DFT results

Q: What does PET-OMat-S (machine-learned potential) give for TiW (space group Pm-3m)?
A: The volume is 16 Å³ per atom.

Task: estimate the GGA-PBEsol result for GaAl3N4 (space group Cm) (-0.75% biaxial strain in the (001) plane).
Answer: volume 11 Å³ per atom

Q: What does MACE-MPA-0 (machine-learned potential) give for PdNi3 (space group C2/m) (+0.8% uniaxial strain along [001])?
A: The volume is 12 Å³ per atom.

Q: What does GGA-PBE give for Hg2SSe (space group P3m1)?
A: The volume is 29 Å³ per atom.

Task: estimate the r²SCAN result for ScTlSe2 (space group R-3m) (-3.6% uniaxial strain along [0001]).
Answer: volume 26 Å³ per atom

Task: estimate the PET-MAD-S 1.6 (machine-learned potential) result for Ta3AlC2 MAX phase (+2% uniaxial strain along [1-100]).
Answer: volume 13 Å³ per atom
In experiments on unstrained Ta3AlC2 (P63/mmc), the volume is 13.32 Å³/atom (293 K, diffraction).

Task: estimate the PET-MAD-S 1.6 (machine-learned potential) result for hexagonal molybdenum phosphide (at 5 GPa).
Answer: volume 14 Å³ per atom
In the lab, MoP (P-6m2) at ambient pressure shows a volume of 14.35 Å³/atom (diffraction).

Q: What does PBE+D3(BJ) give for CaMg2Bi2 (space group P-3m1)?
A: The volume is 30 Å³ per atom.
In the lab, it shows a volume of 29.76 Å³/atom (diffraction).

Q: What does GGA-PBE give for InGa4AlP6 (space group P3m1)?
A: The volume is 22 Å³ per atom.

Task: estimate the DFT-LDA result for Li5PS4Cl2 (space group Amm2) (-0.75% uniaxial strain along [010]).
Answer: volume 17 Å³ per atom

Q: What does GGA-PBE give for SmMn2Pd9 (space group R-3m)?
A: The volume is 17 Å³ per atom.

Q: What does optB88-vdW give for ordered Mg0.75Zn0.25SiN2 (space group P1)?
A: The volume is 11 Å³ per atom.

Q: What does GGA-PBE give for CsAu2Br3 (space group Cmcm)?
A: The volume is 36 Å³ per atom.

Task: estimate the PET-OMat-S (machine-learned potential) result for LiTiV2O6 (space group Cm) (-2.4% biaxial strain in the (100) plane).
Answer: volume 11 Å³ per atom

Q: What does PET-OMat-S (machine-learned potential) give for HfTi2NiSi4 (space group Pm) (-1% uniaxial strain along [001])?
A: The volume is 15 Å³ per atom.

Task: estimate the AM05 result for Cu3In2AlO6 (space group C2/m) (at 3 GPa).
Answer: volume 12 Å³ per atom